Calculated properties

- orthorhombic In₃AlP₂Sb₂ in Amm2: DFT (r2SCAN) mean atomic volume 28.7 Å³ per atom
- Sc2RuAu in Pm-3m: DFT-PBEsol mean atomic volume 17.2 Å³ per atom
- orthorhombic RhSn in Pnma, biaxially strained by +2.4% in the (100) plane: DFT-PBEsol mean atomic volume 18.8 Å³ per atom; vs lab value: unstrained RhSn (P213): volume = 16.90 Å³/atom (diffraction)
- hexagonal PuIr₃B₂ in P6/mmm: DFT (LDA) mean atomic volume 12.9 Å³ per atom
- monoclinic K₃MgZn₂Sb₃O₁₂ in C2: DFT-PBEsol mean atomic volume 18.9 Å³ per atom
- Cs4RbKBi2 in P-62m: hybrid DFT (HSE06) mean atomic volume 55.0 Å³ per atom
- trigonal Pt₂ZnIn₂ in P3̄m1, 8 GPa: vdW-DF3-opt2 mean atomic volume 17.6 Å³ per atom
- orthorhombic WV₃O₈ in Cmmm, biaxially strained by +1% in the (001) plane: DFT (r2SCAN) mean atomic volume 10.5 Å³ per atom
- cubic CrS₂ in Pa3̄: rev-vdW-DF2 mean atomic volume 15.3 Å³ per atom
- monoclinic BiSbSe₃ in C2/m: rev-vdW-DF2 mean atomic volume 27.7 Å³ per atom
- monoclinic PtPdNi₂SiGe₃ in Pm, -0.8% axial strain in the [001] direction: DFT-PBEsol mean atomic volume 14.2 Å³ per atom
- Ag5SbS4 in C2/m, -2% uniaxial strain along [100]: MACE-MPA-0 (machine-learned potential) mean atomic volume 20.9 Å³ per atom; vs lab value: unstrained Ag5SbS4 (Cmc21): volume = 20.87 Å³/atom (diffraction)
- monoclinic GeSn₈C in Cm: DFT (r2SCAN) mean atomic volume 29.2 Å³ per atom
- tetragonal InIrLi₂ in I4/mmm: DFT (LDA) mean atomic volume 14.3 Å³ per atom; vs lab value: InIrLi2 (Fm-3m): volume = 17.01 Å³/atom (diffraction)
- tetragonal La₂ZrN₂Se₂ in I4/mmm: PET-OMat-S+D3(BJ) (machine-learned potential) mean atomic volume 19.8 Å³ per atom
- tetragonal Hf₄Fe₃Co in P4/mmm: DFT-PBEsol mean atomic volume 14.9 Å³ per atom
- tetragonal Sr₂ZrPtO₆ in I4/m: SevenNet-l3i5+D3(BJ) (machine-learned potential) mean atomic volume 13.2 Å³ per atom
- CHBr3 in P63, at 3 GPa: DFT (LDA) mean atomic volume 18.4 Å³ per atom
- tetragonal TiNb₅Al₂ in P4̄m2: vdW-DF2 mean atomic volume 18.2 Å³ per atom
- L10-ordered MnGa, +1% axial strain in the [110] direction: DFT-PBEsol (remark: not the ground state) mean atomic volume 12.7 Å³ per atom
- tetragonal ZrCoNi₆ in P4/mmm: r²SCAN+rVV10 mean atomic volume 11.7 Å³ per atom
- LiNbO3-type MgTiO3 in R3c, +0.75% uniaxial strain along [1-100]: rigid-ion Morse (force field) mean atomic volume 10.3 Å³ per atom; vs lab value: unstrained MgTiO3 (R-3): volume = 10.25 Å³/atom (diffraction)
- orthorhombic LiO₂Cl in Cmcm: vdW-DF2 mean atomic volume 14.8 Å³ per atom; vs lab value: LiO2Cl (P42/ncm): volume = 14.35 Å³/atom (293 K, diffraction)
- cubic inverse perovskite Ca₃GeO, 4 GPa: DFT-PBEsol mean atomic volume 19.3 Å³ per atom; vs lab value: Ca3GeO (Pm-3m) at ambient pressure: volume = 21.14 Å³/atom (diffraction)
- tetragonal TaNi₄Al₅ in P4/mmm: DFT (r2SCAN) mean atomic volume 12.7 Å³ per atom
- triclinic C₁₀H₆S₂ in P1̄, 1 GPa: r²SCAN+D3(BJ) mean atomic volume 10.4 Å³ per atom; vs lab value: C10H6S2 (P-1) at ambient pressure: volume = 11.80 Å³/atom (298 K, diffraction)
- monoclinic Al₅BNP₃As₂ in Pm, biaxially strained by +1% in the (100) plane: hybrid DFT (HSE06) mean atomic volume 17.8 Å³ per atom
- rhombohedral IrIn₆O₁₂ in R3̄, +1% axial strain in the [0001] direction: DFT (r2SCAN) mean atomic volume 12.4 Å³ per atom
- trigonal Mn₆Al₂O in P3̄m1: DFT-PBEsol mean atomic volume 11.1 Å³ per atom
- monoclinic AlGa₃P₂As₂ in Cm: GFN1-xTB (tight binding) mean atomic volume 22.7 Å³ per atom
- tetragonal W in I4/mmm: hybrid DFT (HSE06) mean atomic volume 16.2 Å³ per atom; vs lab value: W (Im-3m): volume = 15.85 Å³/atom (diffraction)
- rhombohedral CdHg₃Zn₃Te₇ in R3m, biaxially strained by -2.4% in the (0001) plane: SG4 mean atomic volume 30.6 Å³ per atom